Computed values

Crystal, Space group, Case, Functional, Remark, Result, measured
SnSSe, P63mc, on the lattice of WSSe, PBE+D3(BJ), -, ⟨dNN⟩ 2.633 Å; mean distance between the tin site and the 6 closest atoms 2.680 Å, -
In2AlSb3, P3m1, -, vdW-DF2, -, G_Hill 17.44 GPa; VRH Young's modulus 43.88 GPa; elastic stiffness constant C11 56.16 GPa; elastic stiffness constant C12 18.82 GPa; elastic stiffness constant C13 15.19 GPa; elastic stiffness constant C33 61.09 GPa, -
Ni2Ru3Ge2Si3, "Cmmm, #65", -, PBE+D3(BJ), -, E_f -0.47 eV/atom, -
ordered AlTe0.25Se0.5S0.25, "P3m1, #156", fixed Ga4TeSe2S cell, PET-MAD-S 1.6+D3(BJ) (machine-learned potential), without LO-TO splitting, maximum zone-center phonon frequency (no LO-TO splitting) 456 cm-1, -
BiTaK2O6, "P4/mmm, #123", -, DFT (PBEsol), -, E_f -1.92 eV/atom, -
Y2ScGaN4, R-3m, -4.5% uniaxial strain along [1-100], DFT (PBEsol), -, mean atomic volume 12.1 Å³/atom, -
HgPd3, "Pm-3m, #221", -, DFT (PBEsol), -, ρ 13.73 g/cm³; ⟨dNN⟩ 2.812 Å; lattice parameter along the a axis 3.977 Å; mean distance between the palladium site and the 12 closest atoms 2.812 Å, -
Cu7Ni, Fm-3m, -, GFN1-xTB (tight binding), -, lowest optical phonon frequency at Γ (imaginary shown as negative) 73.84 cm-1, -
ordered Ge0.75Si0.25O2, "C2/m, #12", uniaxial [001] strain of -2.4%, rev-vdW-DF2, -, hole effective mass (harmonic mean over directions) 1.419 m_e, -
ordered W0.5Mo0.5N, "Pnnm, #58", under biaxial strain of -1.6% in the (001) plane, DFT (PBE), -, DOS near EF (about ±0.2 eV) 0.412 states/eV per atom; average in-plane stress (σxx + σyy)/2 (tensile > 0) -11.99 GPa, -
γ-ZrH, "P42/mmc, #131", -, DFT (PBE), -, lattice parameter along the a axis 3.230 Å; lattice parameter c 5.025 Å; ρ 5.845 g/cm³; ⟨dNN⟩ 2.046 Å; shortest Zr–neighbor distance in the first coordination shell 2.046 Å; longest Zr–X distance (X = first-shell neighbor) 2.046 Å, "a = 3.243, c = 4.948 Å (diffraction)"
ordered InSe0.75S0.25, "P3m1, #156", -, DFT (LDA), doubtful: it includes the strain energy of another functional's geometry, E_f -0.50 eV/atom, -
AgPdAu2, "F-43m, #216", -, EAM (force field), doubtful: the cell is unstable against strain in DFT, elastic stiffness constant C11 138.0 GPa; elastic stiffness constant C12 150.0 GPa; elastic stiffness constant C44 63.75 GPa, -
NbSiC2, "P3m1, #156", -, PET-OMAD-S (machine-learned potential), -, mean atomic volume 12.2 Å³/atom, -
BiSbSeTe2, -, sheet, GLLB-SC, -, computed bandgap energy 1.66 eV, -
AgTi, "P4/nmm, #129", fixed TiCu cell, PBEsol+SOC, -, computed bandgap energy 0.00 eV, -